First-principles data

We ran PBEsol on trigonal Mg1 O2 Zn1 (P3m1, trigonal) ((0001) in-plane biaxial strain of +3%) and found that its effective mass of electrons is 0.24 m0.
We ran PBEsol on hexagonal Ge3 N8 Si3 (P-6, hexagonal) (-3% biaxial (0001) strain at constant perpendicular cell length) (remark: doubtful) and found that its directional harmonic mean hole mass ⟨1/m_h*⟩⁻¹ is 1.557 m0.
When Co4Pd3Ni (Amm2) (-3% biaxial strain in the (001) plane, other dimensions held) is calculated with PET-OMat-S (machine-learned potential), the elastic strain energy is 29.35 meV atom⁻¹ and the mean in-plane normal stress in the tension-positive convention is -12.30 GPa.
When W (tungsten) is calculated with RPBE, the average volume per atom is 16 Å³/atom. In the lab, it shows a volume of 15.85 Å³/atom (diffraction).
We ran MACE-MPA-0 (machine-learned potential) on trigonal O2 Sn1 Zn1 (P3m1, trigonal) (remark: doubtful: it relaxed to a cell whose proportions differ from the given one's by over 8%) and found that its average volume per atom is 17 Å³/atom.
We ran LDA (VWN) on orthorhombic Hf1 N6 Nb5 (Cmmm, orthorhombic) and found that its density of states N(E) averaged over approximately E_F ± 0.4 eV is 0.444 states/eV per atom.
When trigonal Fe1 Mo1 Ni1 (P3m1, trigonal) is calculated with PBEsol, the density of states N(E) averaged over approximately E_F ± 0.2 eV is 1.186 states/eV per atom, the mean carrier speed at the Fermi energy is 3.061 10⁵ m/s, the max. atomic spin moment m_s is 2.269 μB, the unscreened plasma energy averaged over polarisation directions is 6.105 eV, the Drude ħω_p (ab-plane component) is 6.907 eV and the intraband plasma energy for polarisation parallel to the c axis is 4.049 eV.
When rhombohedral Cr1 Mo2 N5 Si2 (R3m, rhombohedral) is calculated with PET-OMat-S (machine-learned potential) (remark: not the ground state), the formation energy is -0.3 eV per atom.
We ran PBEsol on orthorhombic Co2 Fe1 Mn1 Ni4 (Pmm2, orthorhombic) (uniaxially strained by -0.5% along [001]) and found that its average volume per atom is 11 Å³/atom.
When rhombohedral C1 Hf1 N3 Ti3 (R3m, rhombohedral) is calculated with PBE, the average volume per atom is 10 Å³/atom.
When H4NF Ih ((0001) in-plane biaxial strain of +0.5%) is calculated with HSE06@PBE, the computed energy band gap is 8.1 eV.
When c-titanium disulfide is calculated with LDA, the compression modulus is 62 GPa. In experiments on TiS2 (P-3m1), the bulk modulus is 45.9 GPa.
When monoclinic Cr1 P8 Ta1 (C2, monoclinic) is calculated with PBE (remark: doubtful: it includes the strain energy of another functional's geometry), the formation energy is -0.3 eV per atom.
We ran PBE+U on orthorhombic holmium nickelate (remark: 4f levels left out) and found that its computed gap between occupied and unoccupied bands at the sampled k-points (may overestimate the band gap, reported as 0 below 0.1 eV) is 0.00 eV.
We ran SevenNet-l3i5 (machine-learned potential) on tetragonal Cu7 Ir1 (P4/mmm, tetragonal) (uniaxially strained by +0.75% along [110]) and found that its average volume per atom is 12 Å³/atom.
We ran HSE06 on a sheet of As2Te3 (-0.75% uniaxial strain along a shortest lattice vector) and found that its computed E_g^dir is 1.254 eV.